Simulation summary

HSE06 run on CrSeI (F4̄3m) finished: calculated min. direct gap = 1.83 eV
HSE06 run on bismuth copper bromide (BiCuBr) (R3̄m) finished: calculated min. direct gap = 0.68 eV
HSE06 run on CdClF (Pnma) finished: calculated min. direct gap = 4.58 eV
HSE06 run on K₂AgPBr₆ (Fm3̄m) finished: calculated min. direct gap = 2.28 eV
HSE06 run on Ac3O4Br (Cm) finished: calculated min. direct gap = 4.50 eV
HSE06 run on thallium copper scandium bromide (Tl₂CuScBr₆) (Fm3̄m) finished: calculated min. direct gap = 3.36 eV
HSE06 run on AgIO₃ (Pbca) finished: calculated min. direct gap = 3.34 eV, calculated SOC-corrected band gap = 3.18 eV [experimental value: AgIO3 (Pca21): band gap 3.4 eV (approximate value)]
HSE06 run on lithium barium chloride (LiBaCl₃) (P4/mbm) finished: calculated min. direct gap = 5.73 eV, ρ = 3.48 g/cm3
PBE0 run on ScAlCO (R3̄m) finished: calculated min. direct gap = 3.14 eV, ρ = 3.59 g/cm3
r²SCAN run on CaSb₂O₆ (P321) finished: calculated min. direct gap = 2.77 eV
HSE06 run on CsGeF3 (R3m) finished: calculated min. direct gap = 5.03 eV
HSE06 run on rubidium potassium gold antimonide (RbK₂Au₃Sb₂) (R3̄m) finished: calculated min. direct gap = 1.48 eV
HSE06 run on barium titanium sulfide (BaTiS₃) (Cmc2₁) finished: calculated min. direct gap = 0.52 eV [experimental value: BaTiS3 (hexagonal room-temperature phase, P63cm): band gap 0.3 eV (300 K, scanning tunnelling spectroscopy)]
HSE06 run on W2XeS4 (P-6m2) finished: calculated min. direct gap = 2.26 eV
HSE06 run on ZrBrCl (P3̄m1) finished: calculated min. direct gap = 1.91 eV
HSE06 run on palladium arsenide (PdAs₂) (C2/c) finished: calculated min. direct gap = 0.91 eV
HSE06 run on cesium sulfide (Cs₂S) (Fm3̄m) finished: calculated min. direct gap = 3.56 eV
HSE06 run on Rb₆CdBr₈F₃₂ (P422) finished: calculated min. direct gap = 4.73 eV
HSE06 run on LiCaSb (Pnma) finished: calculated min. direct gap = 1.17 eV
HSE06 run on scheelite-type ZrGeO₄ finished: calculated min. direct gap = 5.93 eV
HSE06 run on InGa₃AsP₃ (Amm2) finished: calculated min. direct gap = 1.40 eV
r²SCANh run on zinc titanium molybdenum oxide (Zn₄Ti₃Mo₃O₁₆) (Pmc2₁) finished: calculated min. direct gap = 2.50 eV, ρ = 5.56 g/cm3
HSE06 run on CuAu-ordered CuGaS₂, no spin finished: calculated min. direct gap = 1.74 eV, ρ = 4.33 g/cm3 [experimental value: CuGaS2 (chalcopyrite, I-42d): band gap 2.4 eV (300 K); CuGaS2 (gallite, I-42d): density 4.35 g/cm³ (calculated from X-ray cell)]
HSE06 run on CsRbPdP2 (Cmcm) finished: calculated min. direct gap = 1.85 eV
HSE06 run on In2(CN2)3 (C2/m) finished: calculated min. direct gap = 3.68 eV
r²SCAN run on cesium ruthenium bromide (CsRuBr₃) (P6₃/mmc) finished: calculated min. direct gap = 0.91 eV
HSE06 run on LuTeCl (Pmmn) finished: calculated min. direct gap = 2.07 eV
HSE06 run on tantalum niobium nitride (TaNb₂N₅) (Cmc2₁) finished: calculated min. direct gap = 2.02 eV
HSE06 run on Li₂HgGeTe₄ (I4̄) finished: calculated min. direct gap = 1.89 eV
r²SCAN run on Sr₂NbSbO₆ (R3̄) finished: calculated min. direct gap = 1.34 eV
r²SCAN+rVV10 run on cesium silver tantalum selenide (CsAg₂TaSe₄) (Ama2), no spin finished: calculated min. direct gap = 2.14 eV
HSE06 run on KTlWO4 (P-1) finished: calculated min. direct gap = 5.22 eV, calculated SOC-corrected band gap = 4.80 eV